Formula & Space group & measured & Method & Average volume per atom [Å^3/atom] \\
\hline
GeSi7 & I-42m & - & HSE06+D3 & 19.8 \\
AlCd7P16 & P1 & - & r2SCANh & 22.9 \\
CsLiI2 & Cmc21 & - & r2SCAN+rVV10 & 39.4 \\
Mg3Ga4O9 & C2/m & - & r2SCAN & 10.2 \\
BrC7Ga4Sc2Zr10 & R-3m & - & r2SCAN & 16.4 \\
C7Fe2O7S2 & Pnma & volume = 17.13 Å³/atom (diffraction) & r2SCAN+rVV10 & 15.4 \\
LuTe2 & P-3m1 & - & vdW-DF-cx & 31.1 \\
V2O5 (vanadium(V) oxide) & P-4m2 & V2O5 (Pmmn): volume = 12.80 Å³/atom (292 K, diffraction) & r2SCAN+U & 12.6 \\
BeSe2Zn & P-4m2 & - & r2SCAN+rVV10 & 19.7 \\
Ba4F2Hf3O9 & P4/nmm & - & r2SCAN+rVV10 & 15.1 \\
BaIrZn & P4/nmm & - & r2SCAN & 23.9 \\
Mn3O18Te3Y2 & R-3c & - & r2SCAN+rVV10 & 12.3 \\
TeSO6 & C2/m & - & r2SCAN & 13.4 \\
Au4LiY & F-43m & - & LDA & 18.6 \\
IrRu & R-3m & - & r2SCAN & 13.9 \\
Ag14Ga7In6IrO28 & P-3 & - & HSEsol & 12.9 \\